DFT (r2SCAN) gives CePd2Sn2 (space group P4/nmm) a net magnetic moment μ of 0.0 μB/atom.
hybrid DFT (HSE06) gives Sr₂MnInO₅ (space group Ima2) a theoretical smallest direct band-gap energy Eg,dir of 3.24 eV.
DFT (r2SCAN) gives VCrP (space group P-62m) a highest magnetic moment on any atom of 0.51 μ_B, a magnetisation μ0M of 0.08 T, an abs(P(EF)) of 37 % and a ferromagnetic stabilization energy relative to the lowest competing magnetic order of -1 meV per magnetic atom.
DFT (r2SCAN) predicts that AlRuO₄ (space group P4̄2₁m) has a theoretical density of 5.44 g/cm³, an E_compound − E_competing phases of -9 meV per atom and a cohesive energy of 5.53 eV/atom.
DFT (r2SCAN) gives B2 ruthenium monoaluminide (space group Pm3̄m) a net magnetic moment μ of 0.0 μB/atom.
r2SCAN+U predicts that Rb₂MnP₂O₇ (space group Cm) has a theoretical density of 3.02 g/cm³ and an E_compound − E_competing phases of 35 meV per atom.
DFT (PBEsol) gives NaBa₁₁Nd₆Zn₃₆ (space group Imm2) (remark: 4f moments left out) a net magnetic moment μ of 0.0 μB/atom.
DFT (r2SCAN) predicts that CrB-type strontium monosilicide has a bulk elastic modulus of 47 GPa.
r2SCAN+rVV10 gives beryllium polyphosphate (space group C2/m) a mean atomic volume of 15 Å3/atom. When BeP2O6 (P21/c) is measured, the volume is 11.51 Å³/atom (diffraction).
r2SCAN+rVV10 predicts that AlP3O9 (space group P21/c) (remark: without LO-TO splitting) has a highest Γ-point phonon frequency of 1369 cm⁻¹.
r2SCAN+U predicts that Fe₃CrO₆ (space group R3) has a mean atomic volume of 10 Å3/atom.
DFT (r2SCAN) predicts that GdZrTc₄ (space group P3̄m1) has a mean atomic volume of 18 Å3/atom.